DFT results

When famatinite Ga3InAs4 (external pressure of 6 GPa) is calculated with PBEsol, the theoretical smallest direct gap is 0.639 eV. Measurements on In0.25Ga0.75As (alloy, F-43m) find a band gap of 1.18 eV (film, strained on GaAs, optical measurement).

When GaAgFr2F6 in Fm-3m is calculated with HSE06, the theoretical smallest direct gap is 4.837 eV.

We ran r2SCAN+D3(BJ)-ATM on HgCd4Te5 in R3m and found that its theoretical smallest direct gap is 0.605 eV. When HgCd4Te5 (alloy, F-43m) is measured, the band gap is 1.05 eV (300 K, optical transmission).

We ran DD-RSH-CAM on calcium tungstate in P2/c and found that its theoretical smallest direct gap is 6.687 eV.

We ran DD-RSH-CAM on Ge3TiO8 in Pmmm (lattice fixed to that of Ge3SiO8) and found that its theoretical smallest direct gap is 4.926 eV.

When Zn3CdBe4Se8 in P3m1 is calculated with PBEsol, the theoretical smallest direct gap is 1.526 eV.

When HgPSeS2 in C2/m (lattice fixed to that of ZnPSeS2) is calculated with LMBJ, the theoretical smallest direct gap is 1.998 eV.

When In5P2As3 in Imm2 is calculated with OFR2, the theoretical smallest direct gap is 0.211 eV. In the lab, In5P2As3 (alloy, F-43m) shows a band gap of 0.79 eV (film, 77 K, photoluminescence).

When TlHfS2Cl in P21/m (+1.5% uniaxial strain along [010]) is calculated with evGW@r2SCAN, the theoretical smallest direct gap is 3.058 eV.

We ran HSE06 on Zn5S2Se2Te in I-4m2 and found that its theoretical smallest direct gap is 2.094 eV.

We ran DSH+SOC on Cd4BeS2Se3 in R3m and found that its theoretical smallest direct gap is 1.940 eV.

We ran evGW@r2SCAN on rock-salt magnesium selenide (under +3.6% shear between [110] and [001]) and found that its theoretical smallest direct gap is 4.296 eV. Measurements on unstrained MgSe (zinc blende, F-43m) find a band gap of 4.05 eV (300 K).

When Zn3Mg2S5 in Imm2 is calculated with HSE06, the theoretical smallest direct gap is 3.700 eV.

We ran PBEsol on GeSi5 in Imm2 (under uniaxial strain of +3% in the [001] direction) and found that its theoretical smallest direct gap is 1.007 eV.

We ran r²SCAN on CdBaLi2Sb2 in C2/m and found that its theoretical smallest direct gap is 0.919 eV.

When rutile GeO2 in P42/mnm (-2.25% biaxial strain in the (110) plane) is calculated with r²SCAN, the theoretical smallest direct gap is 3.114 eV. Measurements on unstrained GeO2 (rutile, P42/mnm) find a band gap of 4.68 eV.

We ran HSE06 on Li2TiF6 in P-31m and found that its theoretical smallest direct gap is 6.982 eV.

When BiAl2CuSe2 in I-4m2 is calculated with M05-2X, the theoretical smallest direct gap is 2.843 eV.

When GaBP2 in P-4m2 (under uniaxial strain of -1.6% in the [100] direction) is calculated with evGW@r2SCAN, the theoretical smallest direct gap is 1.569 eV.

We ran HSE06 on Zn2Mg3S3Se2 in R3m and found that its theoretical smallest direct gap is 3.131 eV.

When GeSi3 in P-4m2 (at 1 GPa) is calculated with HSE06, the theoretical smallest direct gap is 1.234 eV.

We ran HSE06 on Mg2Zn4Se4TeS in Cm and found that its theoretical smallest direct gap is 1.837 eV.

When ZnMgO2 in C2/m (external pressure of 5 GPa) is calculated with r²SCAN, the theoretical smallest direct gap is 3.279 eV. When ZnMgO2 (alloy, P63mc) is measured, the band gap is 4.5 eV (film).

When AlBr2I in P-1 is calculated with HSE06+D3, the theoretical smallest direct gap is 4.735 eV.